DFT results

- barium sulphide [P63/mmc], NiAs-type starting geometry: PBE calculated density 4.177 g cm⁻³, average nearest-neighbour interatomic distance 3.233 Å, lattice parameter a 4.456 Å, c 7.832 Å, shortest Ba–X distance (X any atom) 3.233 Å [measured: BaS (Fm-3m): density 4.35 g/cm³]
- WSeTe, two-dimensional structure, uniaxial Δa/a0 = +0.75%, with a the shortest lattice vector: HSE06@PBE computed direct band gap 1.940 eV
- ordered PtS0.75Se1.25 [P3m1], P3m1 site ordering, fraction of unlike pairs = 12%: optB88-vdW (remark: doubtful: the gap is so narrow that the bands may be crossed or inverted) computed direct band gap 0.523 eV
- SnHf2S3Se3, two-dimensional structure: PBEsol (remark: doubtful) conduction band minimum below the vacuum level 5.7 eV
- Sc2BiLaO6 [P-3m1]: SevenNet-0 (machine-learned potential) (remark: without LO-TO splitting) highest phonon wavenumber at q = 0 (without LO–TO splitting) 680 cm⁻¹
- tungsten carbide [P63mc], +2.4% isotropic strain within the (0001) plane: PBE cell volume per atom 13 Å3/atom [measured: unstrained WC (P-6m2): volume 10.38 Å³/atom (300 K, diffraction)]
- Zn4Ni3Pt [R3]: PET-OMat-S (machine-learned potential) heat of formation -0.2 eV per atom
- CaSrTi2O6 [Pmm2], +0.75% uniaxial strain along [100]: r2SCAN cell volume per atom 12 Å3/atom
- lanthanum monotelluride [Fm-3m], lattice fixed to that of YTe: PBE elastic stiffness c44 3.18 GPa
- tetragonal Ruddlesden-Popper Sr3Hf2O7 [I4/mmm], -1.2% uniaxial strain along [110]: CHGNet 0.3.0 (machine-learned potential) cell volume per atom 15 Å3/atom
- skutterudite iridium triantimonide: PBEsol cell volume per atom 25 Å3/atom [measured: volume 24.73 Å³/atom (diffraction)]
- PbZrBa2O6 [P4/mmm]: WC (remark: doubtful) directionally averaged hole effective mass (harmonic mean) 1.166 m0
- Mg4BaSi3 [P4/mmm]: PET-MAD-S 1.6 (machine-learned potential) cell volume per atom 23 Å3/atom [measured: volume 22.90 Å³/atom (293 K, diffraction)]
- B2 NiTi [Pm-3m]: MACE-MPA-0 (machine-learned potential) bulk modulus B0 139 GPa [measured: bulk modulus 140 GPa (B2)]
- CuAu2TeS3I [Cm]: PBE (remark: doubtful) directionally averaged hole effective mass (harmonic mean) 1.404 m0
- L11 CuPt [R-3m], under biaxial strain of +2% in the (0001) plane, other dimensions fixed: PBE density of electronic states g(E) within roughly 0.2 eV on either side of the Fermi level 0.477 states/eV per atom, mean carrier speed at the Fermi energy 6.706 10⁵ m/s, avg. in-plane stress (+ = tension) 8.072 GPa
- Nb4TaZrN6 [P3m1], at p = 10 GPa: PW91 density of electronic states g(E) within roughly 0.4 eV on either side of the Fermi level 0.430 states/eV per atom
- Zr3SiO8 [R-3m]: SevenNet-0 (machine-learned potential) cell volume per atom 11 Å3/atom
- tolbachite (CuCl2) [C2/m]: PBE+D2 total magnetic moment per atom 0.0 μB/atom
- NiHfGe [F-43m]: PBE directionally averaged hole effective mass (harmonic mean) 0.514 m0, shear modulus (VRH average) 81.61 GPa, Hill-averaged Young's modulus 205.7 GPa, elastic stiffness c11 244.8 GPa, elastic stiffness c12 91.80 GPa
- NbHf2TiSi4 [Pmmm]: PBEsol calculated density 7.971 g cm⁻³, average nearest-neighbour interatomic distance 2.619 Å, lattice parameter a 3.709 Å, b 4.539 Å, c 7.550 Å, mean Nb-site bond distance (CN = 12) 2.809 Å
- ordered AlAs0.75Sb0.25 [Pmm2], lattice fixed to that of Ga4As3Sb: PBEsol computed bandgap 0.7 eV
- YBe2N2Cl [P-6m2], under biaxial strain of +1.6% in the (0001) plane, other dimensions fixed: PBE (remark: doubtful) directionally averaged hole effective mass (harmonic mean) 1.434 m0
- HgAgO [P4/mmm]: PBE density of electronic states g(E) within roughly 0.2 eV on either side of the Fermi level 0.401 states/eV per atom, mean carrier speed at the Fermi energy 5.267 10⁵ m/s, elastic stiffness c11 62.78 GPa, elastic stiffness c12 44.89 GPa, elastic stiffness c13 47.85 GPa, elastic stiffness c33 176.2 GPa